Simulation summary

crystal & space group & system & theory & remark & result & measured \\
\hline
potassium niobium oxide (KNb₁₃O₃₃) & Pmmm & - & DFT-PBEsol & - & bulk modulus 70 GPa & - \\
AlGaSeS & R3m & - & DFT-r2SCAN & - & formation energy from the elements -0.85 eV/atom & - \\
anti-bixbyite zinc nitride & - & - & OFR2 & - & formation energy from the elements -0.02 eV/atom & formation enthalpy -23 kJ/mol, or -0.0477 eV/atom (cubic) \\
calcium aluminum tantalum oxide (Ca₂AlTaO₆) & R3̄ & - & DFT-r2SCAN & - & formation energy from the elements -3.35 eV/atom & - \\
yttrium hafnium nitride (Y₄HfN₅) & R3̄m & (101̄7)-oriented surface & DFT-r2SCAN & - & work function 2.43 eV & - \\
copper tantalum sulfide (CuTaS₃) & Pnma & Cu vacancy & the study of a defect (r2SCAN, against HSE06's band edges) & - & formation energy of the defect with the Fermi level at mid-gap, under growth conditions that favour it 0.71 eV & - \\
aluminum vanadium oxide (Al₃VO₆) & C2/c & - & r2SCAN+U & - & computed electronic band gap 1.81 eV & - \\
CaHfGe2Se6 & R3 & - & HSE06+D3 & - & V/N 24.9 Å3/atom & - \\
palladium telluride (Pd₉Te₄) & P2₁/c & - & DFT-r2SCAN & - & V/N 18.2 Å3/atom & volume 17.66 Å³/atom (diffraction) \\
intermetallic Sr₂Rh₂Zn & P3̄m1 & - & a learned potential, on slabs that it relaxed and DFT didn't & - & weighted surface energy ⟨γ⟩ from the Wulff construction (slabs optimised with an ML potential, not with DFT) 0.54 J/m²; relative area of the predominant {hkl} family on the equilibrium crystal shape (ECS), from MLIP-optimized slabs without DFT reoptimization 58 %; flatness of the Wulff polyhedron based on surface slabs relaxed only with a machine-learned force field 2.9; elongation of the equilibrium crystal shape from slabs relaxed with a machine-learned potential rather than DFT 1; sphericity Ψ of the Wulff construction from slabs optimized with a machine-learned interatomic potential and not with DFT 0.77 & - \\
intermetallic Hf₂Cd₃In₂Sn & Pmmm & - & DFT-r2SCAN & - & V/N 21.2 Å3/atom & - \\
Mn₂W₂SiB₄ & Immm & - & DFT-r2SCAN & - & theoretical density 10.45 g/cm3; energy relative to competing phases 125 meV per atom; energy of cohesion 6.05 eV/atom; N(EF) 0.30 per eV per atom & - \\
manganese titanium nitride (MnTiN₂) & P4/mmm & - & DFT-r2SCAN & - & largest local moment 3.33 Bohr magnetons; spontaneous magnetization 0.00 T; absolute spin polarisation at the Fermi level 0.00 %; energy by which FM order is favored over the best competing order -39 meV per magnetic atom & - \\
silver cadmium oxide (Ag₃CdO₄) & Pm3̄n & - & DFT-r2SCAN & - & formation energy from the elements -0.39 eV/atom & - \\
sodium vanadium oxide (Na₄V₂O₇) & P2₁2₁2₁ & - & derived from HSE06, and from the study of self-trapping (r2SCAN, with the carrier's self-interaction removed), with any spin-orbit correction & - & computed energy gap, corrected for any spin-orbit coupling, minus the depth of the self-trapped electron state below the CBM 3.17 eV & - \\
Ag2CdO4 & Fd-3m & (100) surface & DFT-r2SCAN & perhaps lowered by a distortion & surface formation energy 0.52 J/m² & - \\
sodium bismuth selenide (NaBiSe₂) & I4₁/amd & - & r2SCAN+rVV10 & - & theoretical density 6.25 g/cm3; energy relative to competing phases 33 meV per atom; energy of cohesion 3.09 eV/atom & NaBiSe2 (NaCl type, disordered cations, Fm-3m): density 6.4 g/cm³ (powder, pycnometer) \\
Ba2AgAsSe & P63/mmc & (10-12) surface & r2SCAN+rVV10 & - & surface formation energy 0.81 J/m² & - \\
intermetallic Nb₆PdAu(201) & Pm3̄ & - & DFT-r2SCAN & - & work function 4.09 eV & - \\
PbGe7O16 & P1 & no spin & DFT-HSE06 & - & theoretical density 4.13 g/cm3 & - \\
AlLaSrGeO₆ & F4̄3m & - & DFT-r2SCAN & - & computed electronic band gap 4.10 eV & - \\
lutetium hafnium nitride (LuHfN₂) & R3̄m & - & DFT-r2SCAN & - & theoretical density 12.90 g/cm3; energy relative to competing phases -9 meV per atom; energy of cohesion 7.09 eV/atom; N(EF) 0.21 per eV per atom & - \\
zirconium molybdenum carbide (ZrMoC₂) & P6₃/mmc & (101̄0)-oriented surface & DFT-r2SCAN & - & work function 3.60 eV & - \\
intermetallic Ti₂NiPd₅ & Cmcm & - & DFT-r2SCAN & - & theoretical density 10.00 g/cm3; energy relative to competing phases 33 meV per atom; energy of cohesion 4.91 eV/atom; N(EF) 0.26 per eV per atom & - \\
molybdenum indium phosphide (MoIn₂₆P₂₇) & F4̄3m & - & r2SCAN+rVV10 & - & V/N 25.3 Å3/atom & - \\
cerium bismuth hafnium oxide (CeBiHf₁₀O₂₄) & P1 & - & DFT-r2SCAN & - & largest local moment 0.13 Bohr magnetons & - \\
manganese iron nitride (MnFe₃N₄) & P4̄3m & single copper impurity atom & DFT-r2SCAN & - & solution energy of Cu 1.52 eV; enthalpy of solution of Cu at saturation 1.52 eV; Cu-induced volume change per dopant atom -2.4 Å^3; ΔH_sol(saturation) − ΔH_sol(elemental reference) 0.00 eV & - \\
tantalum iridium germanide (TaIrGe) & F4̄3m & - & DFT-r2SCAN & - & theoretical density 13.82 g/cm3; energy relative to competing phases -194 meV per atom; energy of cohesion 6.99 eV/atom & - \\
Rb2TiO3 & Cmcm & - & DFT-r2SCAN & - & theoretical density 4.23 g/cm3; energy relative to competing phases -38 meV per atom; energy of cohesion 5.07 eV/atom & - \\
scandium hafnium nitride (ScHfN) & R3m & single oxygen impurity atom & DFT (LDA) & - & solution energy of O on the N site -7.22 eV; heat of solution of oxygen on the nitrogen sublattice at the solubility limit -0.04 eV; change in supercell volume on replacing one nitrogen atom with oxygen -2.1 Å^3 & - \\
Hg2(S3)(SO4) & P-1 & - & G0W0 from r2SCAN & - & bandgap calculated with G0W0 2.61 eV & - \\
thallium scandium indium selenide (Tl₃ScIn₂Se₆) & C2/m & - & r2SCAN+rVV10 & - & V/N 26.4 Å3/atom & - \\